Calculated properties

We ran r2SCAN on RhCoAs2 (space group #31) and found that its B0 is 166 GPa.
We ran PET-OMat-S (machine-learned potential) on Co7Rh (space group #187) and found that its B0 is 151 GPa.
When Ni2Co3Fe (space group #38) is calculated with PET-OMat-S (machine-learned potential), the B0 is 86 GPa.
We ran PET-OMat-S (machine-learned potential) on NbB12 (space group #225) and found that its B0 is 234 GPa.
When Ga2In4PtLa (space group #123) is calculated with SevenNet-0 (machine-learned potential), the B0 is 67 GPa.
We ran r2SCAN on Sb2SSe2 (space group #9) (remark: doubtful: it relaxed to a cell whose proportions differ from the given one's by over 8%) and found that its B0 is 10 GPa.
When AgCo2Nb (space group #221) is calculated with PBEsol, the B0 is 193 GPa.
When NiRu7W2 (space group #156) is calculated with SevenNet-0 (machine-learned potential), the B0 is 268 GPa.
We ran PBEsol on cubic perovskite MoBaO3 (space group #221) and found that its B0 is 198 GPa.
When CaHOBr (space group P63mc) is calculated with MACE-MPA-0 (machine-learned potential), the B0 is 45 GPa.
We ran PBEsol on Ba2AuO2I (space group R-3m) and found that its B0 is 43 GPa.
When ordered Sr0.5Ca0.5Pt3Al2 (space group #191) is calculated with PET-MAD-S 1.6 (machine-learned potential), the B0 is 129 GPa.
We ran SevenNet-l3i5 (machine-learned potential) on Pt4FeZn3 (space group I4/mmm) and found that its B0 is 185 GPa.
When Co5NbTi4 (space group #123) is calculated with SevenNet-0 (machine-learned potential), the B0 is 165 GPa.
We ran PBEsol on Al3Zn3Ag2 (space group #155) and found that its B0 is 97 GPa.
When AgPdCa (space group #74) is calculated with PBEsol, the B0 is 88 GPa.
When CdMgSeTe (space group Pmn21) is calculated with PET-OMat-S (machine-learned potential), the B0 is 39 GPa.
We ran HSE06 on GaRh3C (space group #221) and found that its B0 is 250 GPa.
We ran SevenNet-0 (machine-learned potential) on Al2Pt2Lu (space group #129) and found that its B0 is 122 GPa.
When AlHg2AgSe4 (space group #121) is calculated with PET-OMat-S (machine-learned potential), the B0 is 46 GPa.
We ran r2SCAN on InTi4O3 (space group #194) (with the lattice vectors of Ti4InN3) and found that its B0 is 190 GPa.
When Ni4HfMg (space group #216) is calculated with BEEF-vdW, the B0 is 150 GPa.
When AlZnTi (space group #194) is calculated with HSE12s, the B0 is 118 GPa.
When Ga4CuRu3 (space group #166) is calculated with SevenNet-l3i5 (machine-learned potential), the B0 is 157 GPa.
We ran LDA on SnSrS3 (space group #221) (at 12 GPa) and found that its B0 is 121 GPa.
We ran MACE-MPA-0 (machine-learned potential) on Co3V2Ti3 (space group #71) and found that its B0 is 181 GPa.
When MgCr4 (space group #87) is calculated with PBEsol, the B0 is 189 GPa.
When Nb2Ru7 (space group C2/m) is calculated with PET-OMat-S (machine-learned potential), the B0 is 258 GPa.
When Cd4PbSe5 (space group #82) is calculated with PBEsol, the B0 is 47 GPa.
We ran r2SCAN on epsilon-Fe and found that its B0 is 321 GPa. Experiment gives Fe (Im-3m) a bulk modulus of 168 GPa (293 K).
When WPbO4 (space group #141) is calculated with HSE06, the B0 is 66 GPa. In experiments on WPbO4 (I41/a), the bulk modulus is 66 GPa (powder, equation of state fitted to measured pressure-volume data).
We ran PET-OMAD-S (machine-learned potential) on LaCuZn2Si (space group Imm2) and found that its B0 is 88 GPa.